orthorhombic WTiO4 in Pmmm, No. 47 (+3% biaxial strain in the (100) plane) was studied in PET-OMAD-S (machine-learned potential), where its volume per atom equals 11 A^3/atom.

Experimentally, NiSi2 (Fm-3m) has a volume of 13.17 Å³/atom (diffraction). NiSi2 in Fm-3m was studied in PBE, where its volume per atom equals 13 A^3/atom.